Within DFT-PBEsol, wurtzite cadmium selenide is found to have a mean atomic volume of 28.2 Å³/atom. In the lab, it shows a volume of 28.05 Å³/atom (diffraction).
Within SevenNet-0 (machine-learned potential), LuTlSe2 (lutetium thallium selenide) (space group R-3m) is found to have a mean atomic volume of 28.5 Å³/atom.
half-Heusler LiInSi was studied in PBEsol+D3, where its mean atomic volume equals 19.7 Å³/atom.
zinc-blende aluminium phosphide (at 1.5 GPa) was studied in optB86b-vdW, where its mean atomic volume equals 20.3 Å³/atom.
Within PET-OMat-S (machine-learned potential), Nb6GaSn intermetallic (space group Pm-3) is found to have a mean atomic volume of 18.2 Å³/atom.
3R-CuRhO2 (-0.8% biaxial strain in the (0001) plane) was studied in DFT-r2SCAN, where its mean atomic volume equals 11.6 Å³/atom. Experimentally, unstrained CuRhO2 (R-3m) has a volume of 11.71 Å³/atom (diffraction).
ScYAlN3 (space group P3m1) was studied in PET-OMAD-S (machine-learned potential), where its mean atomic volume equals 11.2 Å³/atom.
Within DFT-PBEsol, CdTe (cadmium telluride) is found to have a mean atomic volume of 34.2 Å³/atom. Measurements on CdTe (F-43m) find a volume of 34.01 Å³/atom (diffraction).
Within DFT-r2SCAN, Lu (space group P63/mmc) is found to have a mean atomic volume of 29.0 Å³/atom. Measurements on it find a volume of 29.50 Å³/atom (diffraction).
alpha-quartz silicon dioxide (space group P3_121) (+3.6% uniaxial strain along [0001]) was studied in PET-MAD-S 1.6 (machine-learned potential), where its mean atomic volume equals 13.0 Å³/atom. Experimentally, unstrained SiO2 (P3121) has a volume of 12.58 Å³/atom (diffraction).
Within DFT-r2SCAN, Cs2AgYBr6 (cesium silver yttrium bromide) (space group Fm-3m) is found to have a mean atomic volume of 35.7 Å³/atom.
Within PBEsol+D3(BJ), brucite (MgH2O2) (at 1.5 GPa) is found to have a mean atomic volume of 7.4 Å³/atom. Experimentally, MgH2O2 (P-3m1) at ambient pressure has a volume of 8.15 Å³/atom (diffraction).